SiGe (space group R-3m), (11-20) surface, 6.0 Å film, hydrogen-capped by DFT-PBEsol → valence band maximum below the vacuum level 4.7 eV
PdSe2 (space group Pbca), neutral Se-on-Pd antisite, 24-atom cell, Se-rich by optB88-vdW (remark: doubtful: it includes the strain energy of another functional's geometry) → E$_f$ 1.8 eV
Ru (space group Fm-3m), (001) surface, 15.2 Å film by DFT (LDA) → theoretical E$_{gap}$ 0.0 eV [experiment: bulk Ru (P63/mmc): band gap = 0 eV (a metal, no gap)]
PbZnO$_2$ (lead zinc oxide) (space group P2$_1$/m) by DFT-PBEsol → volume 17 Å³/atom
GeO$_2$ (germanium oxide) (space group R32) by rSCAN → theoretical E$_{gap}$ 3.5 eV [experiment: GeO2 (rutile, P42/mnm): band gap = 4.68 eV (10 K, optical absorption)]
Zn$_4$S$_3$O (space group P-43m) by MACE-MPA-0 (machine-learned potential) → highest phonon frequency at q = 0 for the cell used in the calculation 380.4 cm^-1, ΔE$_{mix}$ vs. F-43m ZnO and F-43m ZnS 63.58 meV/atom
MgZnAl$_4$O$_8$ (magnesium zinc aluminum oxide) (space group F-43m), neutral H interstitial, 28-atom simulation cell by DFT-PBE → displacement d$_{max}$ of the most displaced host atom 0.050 Å
BaB$_2$S$_4$ (space group Cc), neutral B on the S site (site 1 of 4), 28-atom simulation cell by optB88-vdW → theoretical maximum bandgap in the neighbourhood of the Fermi energy 1.099 eV, theoretical E$_{LUMO}$ − E$_{HOMO}$ 0.412 eV
Mn$_6$Ni$_{16}$P$_7$ (manganese nickel phosphide) (space group Fm-3m), Cl substituting for P (site 1 of 2), 1 out of 7 by DFT-PBEsol → DOS near E$_F$ (about ±0.4 eV) 0.525 states/eV per atom, spin polarisation near the Fermi level -15.98 %, total spin magnetic moment of the cell 22.64 μ_B, largest local spin magnetic moment μ$_{spin}$ 3.416 μ_B
AuCu3-type YIn$_3$ (111) surface (space group Pm-3m), slab thickness = 5.3 Å by rVV10 → theoretical E$_{gap}$ 0.0 eV [experiment: bulk YIn3 (Pm-3m): band gap = 0 eV (a metal, no gap)]
HfO2 (space group Pca21), (100) surface, 10.4 Å film by DFT-r2SCAN → valence band maximum below the vacuum level 7.5 eV
Hf$_6$FeSb$_2$ (hafnium iron antimonide) (space group P-62m) by MACE-MPA-0 (machine-learned potential) → E$_f$ -0.4 eV/atom